First-principles data

Measurements on Na2SO3 (P-3) find a volume of 13.10 Å³/atom (diffraction).
Task: estimate the r2SCAN result for trigonal sodium sulfite (No. 147).
Answer: V/N 13.0 Å3/atom

When ScN (Fm-3m) is measured, the volume is 11.46 Å³/atom (diffraction).
Task: estimate the vdW-DF-cx result for B1 scandium nitride.
Answer: V/N 11.2 Å3/atom

Experimentally, GaV4Se8 (F-43m) has a volume of 20.02 Å³/atom (diffraction).
Q: What does LAK give for lacunar spinel GaV4Se8 (No. 216)?
A: The V/N is 21.4 Å3/atom.

Experimentally, K4Nb6O17 (Pna21) has a volume of 15.55 Å³/atom (diffraction).
Task: estimate the B3LYP result for K4Nb6O17 (Pna21).
Answer: V/N 16.1 Å3/atom

Task: estimate the OFR2 result for CrF3 (R-3c).
Answer: V/N 11.4 Å3/atom

In experiments on YAl3(BO3)4 (R32), the volume is 9.03 Å³/atom (diffraction).
Task: estimate the BEEF-vdW result for huntite-type YAB.
Answer: V/N 9.3 Å3/atom

As measured, ErVO4 (I41/amd) has a volume of 13.17 Å³/atom (diffraction).
Task: estimate the revPBE+D3 result for tetragonal erbium orthovanadate (No. 141).
Answer: V/N 13.1 Å3/atom

Q: What does B3LYP give for tetragonal strontium tungstate?
A: The V/N is 15.3 Å3/atom.